Computed values

As measured, Hf0.5Ti0.5O2 (alloy, Pbcn) has a static permittivity of 33 (293 K, dielectric measurement at 1 kHz). According to DFT-PBEsol, tetragonal ordered Hf0.5Ti0.5O2 in #88 has a static dielectric constant κ of 31.
According to DFT-PBE, cubic Li8SO3 in #221 has a static dielectric constant κ of 10.
Experimentally, Hf0.5Zr0.5O2 (alloy, mixed orthorhombic/tetragonal) has a static permittivity of 36 (298 K, 10 nm ALD film, oxygen-rich (10 s ozone dose), 1 kHz, zero bias, small-signal capacitance). At the DFT-PBEsol level, tetragonal ordered Hf0.5Zr0.5O2 in #88 (remark: doubtful) shows a static dielectric constant κ of 56.
According to DFT-PBEsol, CdZn3S3Se in R3m has a static dielectric constant κ of 10.
At the DFT-PBEsol level, orthorhombic ordered Sn0.25Ge0.25Si0.5O2 in #47 shows a static dielectric constant κ of 21.
At the DFT-PBEsol level, rhombohedral SnPbZrTiO6 in #160 shows a static dielectric constant κ of 76.
According to DFT-r2SCAN, Ba4I7Cl in Pm has a static dielectric constant κ of 11.
At the DFT-PBE level, trigonal ordered AgGa0.5Al0.5O2 in #164 shows a static dielectric constant κ of 11.
According to DFT-PBEsol, rhombohedral SrZrO2 in #160 (remark: doubtful) has a static dielectric constant κ of 25.
According to DFT-PBEsol, rhombohedral CaPbS2 in #166 has a static dielectric constant κ of 26.
At the DFT-PBEsol level, monoclinic ordered Sc0.5Al0.5BN2 in #6 shows a static dielectric constant κ of 14.
At the DFT-PBEsol level, cubic ordered AlAs0.75P0.25 in #215 (remark: doubtful) shows a static dielectric constant κ of 11.
At the DFT-PBEsol level, NaCl-type RbH shows a static dielectric constant κ of 8.
At the DFT-PBE level, tetragonal BeCdSn2P4 in #82 (remark: doubtful) shows a static dielectric constant κ of 15.
According to DFT-PBEsol, NaLiCl2 in P4/mmm has a static dielectric constant κ of 60.
At the DFT (LDA) level, rhombohedral ScAlO3 in #148 shows a static dielectric constant κ of 15.